cubic MoF6 (Im-3m): calculated and measured properties

Lattice constant a. Calculations give 6.262 Å with r²SCAN+rVV10. Measurements give 6.23 Å (body-centred cubic) and 6.221 Å (266 K, neutron diffraction).

Density. Calculations give 2.66 g/cm³ with r²SCAN+D4, 2.76 g/cm³ with r²SCAN+rVV10, 2.71 g/cm³ with HSE06+D3 and 2.67 g/cm³ with optB86b-vdW. Measurements give 2.88 g/cm³ (cubic, 278 K).